Simulation summary

1. Ir3Ge2 in P-3m1: r²SCAN mean atomic volume 15.3 Å³/atom
2. intermetallic Pt2Ga2Al in P-3m1: r²SCAN mean atomic volume 16.2 Å³/atom
3. La5AuTe4 (lanthanum gold telluride) in I4/m: r2SCAN+rVV10 mean atomic volume 33.0 Å³/atom
4. zinc-blende ZnSe in F-43m: r2SCAN+rVV10 mean atomic volume 22.4 Å³/atom; vs experiment: volume = 22.55 Å³/atom (diffraction)